Calculated properties

PET-OMat-S (machine-learned potential) run on Sc3Cu2Hg in P4/mmm finished: volume per atom = 18.8 Å3/atom
MACE-MPA-0 (machine-learned potential) run on NaHg2GaO4 in I-42m (remark: without LO-TO splitting) finished: maximum zone-center phonon frequency (no LO-TO splitting) = 551 cm-1
OFR2 run on Hf2TaSe6 in R-3, biaxial ε∥ = +1.6%, (0001) plane finished: calculated E_gap = 0.00 eV
PBE0 run on Li2CaPbCl6 in R3, +3% uniaxial strain along [0001] finished: calculated E_gap = 6.06 eV
r2SCAN run on Ni2CuIn2 in P-3m1, biaxial ε∥ = +3%, (0001) plane finished: volume per atom = 16.4 Å3/atom
HSE06+D3 run on C16H28CuN2O2 in C2/c, -1.5% biaxial strain in the (100) plane (remark: doubtful) finished: hole effective mass (harmonic mean over directions) = 5.359 m₀
SevenNet-0 (machine-learned potential) run on Mg4IrCu3 in P4/mmm finished: E_form = -0.19 eV atom⁻¹
HSE06 run on Ag2GeS3 in Cmc2_1, [010] axis strained uniaxially by -3.6% finished: volume per atom = 22.4 Å3/atom [experiment: unstrained Ag2GeS3 (Cmc21): volume 22.06 Å³/atom (diffraction)]